{"compound": "FeSi-type CoSi", "system": "under biaxial strain of +1.2% in the (001) plane", "method": "GFN1-xTB (tight binding)", "volume [A^3/atom]": 11.7}
{"compound": "orthorhombic niobium titanium oxide NbTi₃O₈", "space_group": "#25", "system": "under biaxial strain of -1.2% in the (010) plane", "method": "MACE-MPA-0 (machine-learned potential)", "volume [A^3/atom]": 17.9}
{"compound": "rhombohedral Ti₂Si₃C₅", "space_group": "#160", "system": "under uniaxial strain of +0.8% in the [11̄00] direction", "method": "SevenNet-l3i5+D3(BJ) (machine-learned potential)", "volume [A^3/atom]": 11.2}
{"compound": "anosovite-type Ta₃N₅", "method": "CHGNet 0.3.0+D3(BJ) (machine-learned potential)", "volume [A^3/atom]": 12.8, "expt.": "volume 12.82 Å³/atom (diffraction)"}